DFT results

Formula & Space group & Case & Method & Atomic volume [Å3/atom] & experimental value \\
\hline
Cu2Ag2Zn & I4/mmm, no. 139 & - & GGA-PBEsol & 13.9 & - \\
MgTe & Cmc21, no. 36 & - & PET-MAD-S 1.6 (machine-learned potential) & 33.8 & MgTe (P63mc): volume = 33.00 Å³/atom (diffraction) \\
Al4N3P & Pm & -1.5% biaxial strain in the (001) plane & PET-OMAD-S (machine-learned potential) & 12.3 & - \\
Mg3Zn2O5 & C2/m, no. 12 & - & GGA-PBEsol & 9.5 & - \\
hcp Mg & P63/mmc, no. 194 & - & LDA & 21.6 & volume = 23.79 Å³/atom (diffraction) \\
LaYGaIn & F-43m & - & PBEsol+SOC & 25.7 & - \\
Mg2HgSTe2 & Imm2, no. 44 & - & HISS & 30.1 & - \\
KScSe2 & R-3m, no. 166 & - & PET-OMAD-S (machine-learned potential) & 25.3 & - \\
CsTiO6Cl & P312, no. 149 & - & GGA-PBEsol & 15.2 & - \\
In3CrNi2O6 & C2/m & - & GGA-PBEsol & 12.2 & - \\
ScGaSb2Te6 & R3m, no. 160 & - & r2SCAN+rVV10 & 30.6 & - \\
CoCu5 & P4/mmm, no. 123 & under uniaxial strain of +0.75% in the [001] direction & r²SCAN & 11.4 & - \\
Rb2K2BeAsP & R3m, no. 160 & under uniaxial strain of -1% in the [11-20] direction & PET-OMat-S (machine-learned potential) & 36.1 & - \\
K3Lu3Se2S4 & C2/m, no. 12 & - & HSE & 26.4 & - \\
InGaN2 & R-3m, no. 166 & +0.8% isotropic strain within the (10-10) plane & GFN1-xTB (tight binding) & 12.7 & - \\
wurtzite BP & P63mc, no. 186 & - & GFN1-xTB (tight binding) & 12.0 & BP (F-43m): volume = 11.68 Å³/atom (diffraction) \\
RbCsO6 & Cmmm & - & r²SCAN & 19.7 & - \\
Ti3TaIn2 & P4/mmm, no. 123 & at a pressure of 10 GPa & SCAN+rVV10 & 16.9 & - \\
Pt4AlGa3Ge4 & P-43m & - & AM05 & 17.5 & - \\
MgNiGa & I4mm, no. 107 & - & HISS & 14.4 & - \\
RuAl2 & I4/mmm & -0.75% uniaxial strain along [110] & GAM & 13.7 & - \\
Ba3Ga2O6 & I4/mmm & - & r²SCAN & 15.4 & - \\
Sc7InN8 & P4/mmm, no. 123 & - & PBE0 & 11.5 & - \\
V8MoWAl2 & I4/mmm, no. 139 & - & HSE & 13.8 & - \\